First-principles data

Ga₃PAs₂ (P3m1), Oᵢ (q = 0) center, under -0.75% of biaxial strain in the (0001) plane ({111} on the underlying cubic axes), 24-atom cell | GGA-PBE | theoretical largest energy gap near the Fermi level 0.623 eV | theoretical HOMO-LUMO gap 0.623 eV
AgNaBr2 (R-3m), Se substituting for Br, 1 in 14 | HSE | theoretical largest energy gap near the Fermi level 2.336 eV | theoretical HOMO-LUMO gap 0.687 eV | total spin magnetic moment of the cell 1 μB | maximum local spin moment 0.317 μB
Al₄As₃P (P4̄3m) | TPSS | theoretical largest energy gap near the Fermi level 1.410 eV | theoretical HOMO-LUMO gap 1.410 eV
Mo₂S₃Se, P_S center (site 2 of 3) in a sheet, 16.7% P | DFT-LDA | theoretical largest energy gap near the Fermi level 1.547 eV | theoretical HOMO-LUMO gap 0.000 eV
GeSi₃ (P3m1) | GGA-PBE | theoretical largest energy gap near the Fermi level 0.398 eV | theoretical HOMO-LUMO gap 0.398 eV
Ge4N4OS (Cm), neutral N vacancy (site 2 of 2), 30-atom cell | DFT-LDA | theoretical largest energy gap near the Fermi level 1.076 eV | theoretical HOMO-LUMO gap 0.074 eV
InAl2P3 (P3m1), Si substituting for Al (site 2 of 2), 1 in 8 | B3LYP | theoretical largest energy gap near the Fermi level 1.279 eV | theoretical HOMO-LUMO gap 0.000 eV
GeSiO4 (Cmmm) | mBJ | theoretical largest energy gap near the Fermi level 4.775 eV | theoretical HOMO-LUMO gap 4.775 eV
zirconium titanate (Pmc2₁), Va_O (q = 0) center (next to 1 Ti and 2 Zr), 24-atom cell | PBE0 | theoretical largest energy gap near the Fermi level 2.729 eV | theoretical HOMO-LUMO gap 2.333 eV [experiment: undoped ZrTiO4 (alloy, Pbcn): band gap 3.65 eV (diffuse reflectance at room temperature)]
Zr3GeO8 (I-42m) | HSE | theoretical largest energy gap near the Fermi level 5.759 eV | theoretical HOMO-LUMO gap 5.759 eV
SnPtS₄ (P3m1), Ga_Pt center, 1 in 4 | rev-vdW-DF2 | theoretical largest energy gap near the Fermi level 0.455 eV | theoretical HOMO-LUMO gap 0.000 eV
orthorhombic indium monosulfide | GGA-PBE (remark: doubtful: the k-points may have missed a band edge, or a crossing of bands) | theoretical largest energy gap near the Fermi level 1.137 eV | theoretical HOMO-LUMO gap 1.137 eV [experiment: band gap 2.07 eV (orthorhombic, 4.2 K)]